Simulation summary

According to RPA@r2SCAN, LiZrNO [Pmmn] (remark: doubtful: it includes the strain energy of another functional's geometry) has a ΔHf of -2.2 eV atom⁻¹.
At the HSE06 level, AgCNSe [Pnnm] (+1.2% biaxial strain parallel to (010)) shows a calculated E_gap of 3.1 eV.
At the r2SCAN level, ordered K2CuAs0.5Sb0.5 [Amm2] ([100] axis strained by -3%, remaining dimensions unchanged) shows a conduction-band effective mass of 0.39 m_e.
At the r2SCAN level, Ti2RhNi8 [C2/m] (in the V2RhNi8 lattice) shows a density of states N(E) averaged over approximately EF ± 0.4 eV of 1.049 states/eV per atom.
At the r2SCAN level, Pd4Au2Ag3 [C2/m] (remark: doubtful) shows a density of states N(E) averaged over approximately EF ± 0.2 eV of 0.365 states/eV per atom.
According to PBEsol, Ga6C3N2 [R-3m] has a single-crystal elastic constant C33 of 297.4 GPa, a single-crystal elastic constant C44 of 80.66 GPa, a Poisson's ratio (Voigt–Reuss–Hill average) of 0.249, an isotropic aggregate VP of 6.786 km s⁻¹, a shear sound speed (polycrystalline) of 3.921 km s⁻¹ and a Debye temperature from elastic wave velocities of 565.1 K.
At the SevenNet-0 (machine-learned potential) level, Co2Al3 [P-3m1] shows a VRH shear modulus G of 53.53 GPa, an E_VRH of 141.3 GPa, a single-crystal elastic constant C11 of 190.1 GPa, a single-crystal elastic constant C12 of 100.5 GPa, a single-crystal elastic constant C13 of 82.48 GPa and a single-crystal elastic constant C33 of 272.9 GPa.
According to PET-OMat-S (machine-learned potential), Ru2B3 [P63/mmc] (under +3.38% shear between [11-20] and [0001]) has a strain energy per atom of 6.563 meV atom⁻¹ and a shearing stress of 6.509 GPa.
According to HSE06, Cs2SeCl2Br4 [I4/mmm] has a calculated direct gap Eg,dir of 3.158 eV and a hole effective mass mh* harmonically averaged over directions of 1.718 m_e.
According to LDA, Ni3Sb4 [C2/m] has a density of states N(E) averaged over approximately EF ± 0.2 eV of 0.497 states/eV per atom.
According to PBEsol, MgLa2Co2 [Cmmm] (uniaxial strain ∥ [001]: +1.2%) has a calculated E_gap of 0.0 eV.
According to ωB97X, NaInSnTe4 [I-4] has a calculated E_gap of 6.0 eV.
At the PBEsol level, Ta2W4C3N3 [P3m1] shows a ΔHf of -0.5 eV atom⁻¹.
At the GW (G0W0 from r2SCAN) level, Cs3K2AgSb2 [R-3m] (-1.2% biaxial strain in the (10-10) plane) shows a calculated direct gap Eg,dir of 2.339 eV.
At the SevenNet-l3i5 (machine-learned potential) level, Ga2S2Te [Immm] shows a lowest zone-center optical phonon frequency (negative if imaginary) of -141.6 cm⁻¹.
At the HSE06 level, CoNi5O8 [F-43m] (-2% biaxial strain parallel to (111)) (remark: doubtful) shows a highest spin moment of any atom of 2.905 Bohr magnetons.
According to HSE06, Ba2SrI6 [P-62m] (uniaxial strain ∥ [11-20]: -1.6%) has a calculated E_gap of 3.8 eV.
According to PBEsol, In3GaNPAs2 [Cm] has a mean atomic volume of 22 Å3/atom.
At the rMS-RPBEl level, AgTi7 [Fm-3m] (remark: doubtful: the average over energy may be far from the value at the Fermi level itself, and can even change the other way) shows a density of states N(E) averaged over approximately EF ± 0.2 eV of 1.840 states/eV per atom.
At the PBEsol level, AcCuTeO6 [P312] shows a ΔHf of -1.7 eV atom⁻¹.
At the HISS level, C24H12 [P21/c] (at 1 GPa) shows a calculated E_gap of 3.0 eV. In the lab, C24H12 (P21/c) shows an optical gap of 2.8 eV (film, 100 nm, electron energy-loss spectroscopy).
At the TM level, Ta3ZnN [Cmcm] shows a density of states N(E) averaged over approximately EF ± 0.2 eV of 0.375 states/eV per atom.
According to PBEsol, wurtz-stannite Ag2CdGeS4 has a ΔHf of -0.3 eV atom⁻¹.
According to PBEsol, Mg4Pd3Au [R-3m] has a ΔHf of -0.7 eV atom⁻¹.